{"compound": "RbCu2VS4", "space_group": "Ama2, no. 40", "method": "r2SCAN0", "calculated band gap [eV]": 3.07, "measured": "band gap 1.45 eV (optical measurement)"}
{"compound": "ThO2", "space_group": "Fm-3m", "method": "r2SCAN0", "elastic constant C33 [GPa]": 394, "elastic constant C44 [GPa]": 82.2, "elastic constant C66 [GPa]": 82.2, "measured": "C44 79.7 GPa (fluorite, single crystal, 300 K, ultrasonic pulse-echo)"}
{"compound": "1T-VSe2", "method": "vdW-DF3-opt2", "volume [Å³ per atom]": 19.5}
{"compound": "zinc-blende BP", "method": "r2SCAN+rVV10", "elastic constant C33 [GPa]": 362, "elastic constant C44 [GPa]": 198, "elastic constant C66 [GPa]": 198, "measured": "C44 160 GPa (293 K)"}
{"compound": "wolframite-type MnMoO4", "space_group": "P2/c", "method": "revPBE+D3", "remark": "D3 may have made this false; in its own antiferromagnetic order", "net magnetic moment [μB per atom]": 0.00}
{"compound": "PbBi2S4", "space_group": "Pnma, no. 62", "method": "r²SCAN", "cohesive energy [eV per atom]": 3.24}
{"compound": "β-BeI2", "method": "rev-vdW-DF2", "formation energy [eV per atom]": -0.57, "measured": "BeI2 (phase not stated): formation enthalpy -192.5 kJ/mol (298.15 K)"}
{"compound": "Cs2HgSn3S8", "space_group": "P212121", "method": "GGA-PBE", "volume [Å³ per atom]": 34.9, "measured": "volume 30.25 Å³/atom (293 K, diffraction)"}
{"compound": "wurtzite CdS", "system": "on the r2SCAN+rVV10 structure", "method": "CAM-B3LYP", "calculated band gap [eV]": 4.80, "measured": "band gap 2.42 eV (hexagonal)"}
{"compound": "K3B6O10Br", "space_group": "R3m, no. 160", "method": "optB88-vdW", "calculated band gap [eV]": 5.17}
{"compound": "TiS3", "space_group": "P2_1/m, no. 11", "method": "BLYP", "remark": "it relaxed far from the starting structure; without LO-TO splitting", "highest zone-center phonon frequency [cm⁻¹]": 530, "measured": "highest zone-centre phonon 562 cm⁻¹ (298 K, Ag mode, Raman)"}
{"compound": "ZrSiS", "space_group": "P4/nmm, no. 129", "method": "r2SCAN+D4", "longitudinal speed of sound [km/s]": 7.34, "transverse speed of sound [km/s]": 4.43, "Debye temperature [K]": 565}
{"compound": "GdMnO3", "space_group": "Pnma, no. 62", "method": "B3LYP", "Debye temperature [K]": 463, "measured": "Debye temperature 474 K (orthorhombic, 300 K)"}
{"compound": "ZrGeTe4", "space_group": "Cmc2_1, no. 36", "method": "r2SCAN+D3", "formation energy [eV per atom]": -0.60}
{"compound": "CeWO4Cl", "space_group": "Pc, no. 7", "method": "BLYP", "net magnetic moment [μB per atom]": 0.04}
{"compound": "L21 Pd2ZrIn", "method": "r2SCAN0", "volume [Å³ per atom]": 17.6}
{"compound": "3C-SiC", "space_group": "F-43m, no. 216", "method": "r2SCAN-L", "TO phonon at Γ [cm⁻¹]": 787, "measured": "zone-centre TO phonon 796 cm⁻¹ (3C, bulk value)"}
{"compound": "NiSO4·H2O", "space_group": "C2/c, no. 15", "method": "r2SCAN0", "lattice constant a [Å]": 6.744, "lattice constant b [Å]": 7.647, "lattice constant c [Å]": 7.379, "cell angle β [degrees]": 116.74, "measured": "a = 6.829, b = 7.605, c = 7.463 Å (monoclinic kieserite type (alpha), single crystal, 293 K, C2/c setting, single-crystal XRD, on the paper's own axes)"}
{"compound": "CaCl2-type CaBr2", "space_group": "Pnnm, no. 58", "method": "optB86b-vdW", "lattice constant a [Å]": 6.500, "lattice constant b [Å]": 6.900, "lattice constant c [Å]": 4.293, "measured": "a = 6.584, b = 6.871, c = 4.342 Å (diffraction, on the paper's own axes)"}
{"compound": "Mn3Sn", "space_group": "P6_3/mmc, no. 194", "method": "OFR2", "spin moment of Mn [μB]": 2.36, "measured": "ordered moment 2.54 μB (single crystal, for Mn, single-crystal neutron diffraction at 300 K)"}
{"compound": "pyrite-type OsTe2", "system": "on the r2SCAN structure", "method": "HISS", "calculated band gap [eV]": 0.70}
{"compound": "wurtzite InN", "method": "r²SCAN", "elastic constant C33 [GPa]": 227, "elastic constant C44 [GPa]": 50.8, "elastic constant C66 [GPa]": 56.8, "measured": "InN (P63mc): C33 265 GPa (film, grazing-incidence inelastic x-ray scattering), C44 55 GPa (film, grazing-incidence inelastic x-ray scattering), C66 58 GPa (film, grazing-incidence inelastic x-ray scattering)"}
{"compound": "In2BP3O12", "space_group": "P6_3/m, no. 176", "method": "vdW-DF2", "volume [Å³ per atom]": 13.3, "measured": "volume 12.42 Å³/atom (293 K, diffraction)"}
{"compound": "PdIn", "space_group": "Pm-3m", "method": "BEEF-vdW", "volume [Å³ per atom]": 18.6}
{"compound": "chalcopyrite CuGaS2", "method": "optB86b-vdW", "isotropic shear modulus [GPa]": 35.2, "isotropic Young's modulus [GPa]": 92.1, "isotropic Poisson's ratio": 0.310, "elastic constant C11 [GPa]": 109, "elastic constant C12 [GPa]": 65.8, "elastic constant C13 [GPa]": 66.9}
{"compound": "B2 HoRh", "method": "GGA-PBE", "remark": "4f moments left out", "spin moment of Rh [μB]": 0.00}
{"compound": "inverse spinel MgIn2S4", "space_group": "Imma, no. 74", "method": "r2SCAN+D3", "remark": "in the model cell's axes, which needn't be the real crystal's", "elastic constant C11 [GPa]": 132, "elastic constant C12 [GPa]": 38.9, "elastic constant C13 [GPa]": 67.0, "elastic constant C33 [GPa]": 98.5, "elastic constant C44 [GPa]": 42.6, "elastic constant C66 [GPa]": 15.8}
{"compound": "tolbachite (CuCl2)", "method": "PBE0", "volume [Å³ per atom]": 26.6, "measured": "volume 21.92 Å³/atom (diffraction)"}
{"compound": "WOF4", "space_group": "P-1, no. 2", "method": "vdW-DF-cx", "volume [Å³ per atom]": 15.8, "measured": "WOF4 (C2/m): volume 14.86 Å³/atom (diffraction)"}
{"compound": "Tl2CeP2S7", "space_group": "P21/c", "method": "r2SCANh", "formation energy [eV per atom]": -0.96}
{"compound": "almandine (Fe3Al2Si3O12)", "method": "r2SCAN+D4", "net magnetic moment [μB per atom]": 0.20}
{"compound": "La4Cu6MnS10", "space_group": "P-1, no. 2", "method": "PBE+U", "spin moment of Mn [μB]": 4.44}